Simulation summary

Q: What does DFT (r2SCAN) give for TaOsSb (space group P4/nmm)?
A: The formation enthalpy is 0.17 eV per atom.

Q: What does DFT (r2SCAN) give for Sn2O3 (space group P21/c)?
A: The formation enthalpy is -1.67 eV per atom.

Task: estimate the r2SCAN+rVV10 result for LiCuCO3 (space group Cmcm).
Answer: formation enthalpy -1.49 eV per atom

Measurements on Y2WO6 (P2/c) find a formation enthalpy of -2929 kJ/mol.
Task: estimate the DFT (r2SCAN) result for Y2WO6 (space group P212121).
Answer: formation enthalpy -3.30 eV per atom

Q: What does DFT (r2SCAN) give for MgAl2 (space group P-62m)?
A: The formation enthalpy is 0.06 eV per atom.

As measured, HfMo2 (Fd-3m) has a formation enthalpy of -19.2 kJ/mol (powder, high-temperature direct synthesis calorimetry).
Q: What does DFT (r2SCAN) give for HfMo2 (space group P63/mmc)?
A: The formation enthalpy is -0.14 eV per atom.

Q: What does r2SCAN+rVV10 give for LaPS (space group Pnma)?
A: The formation enthalpy is -1.92 eV per atom.

Task: estimate the DFT-PBEsol result for CaTi2Al14Si6 (space group Fd-3m).
Answer: formation enthalpy -0.14 eV per atom

Q: What does DFT (r2SCAN) give for KAsP2O8 (space group C2/m)?
A: The formation enthalpy is -2.05 eV per atom.

Task: estimate the hybrid DFT (HSE06) result for ZnSnO3 (space group R3m).
Answer: formation enthalpy -1.42 eV per atom

In experiments on LiF (Fm-3m), the formation enthalpy is -612 kJ/mol (standard enthalpy).
Task: estimate the DFT (r2SCAN) result for LiF (space group R3m).
Answer: formation enthalpy -3.14 eV per atom

Task: estimate the DFT (r2SCAN) result for Mg4PdPt3 (space group P4/mmm).
Answer: formation enthalpy -0.87 eV per atom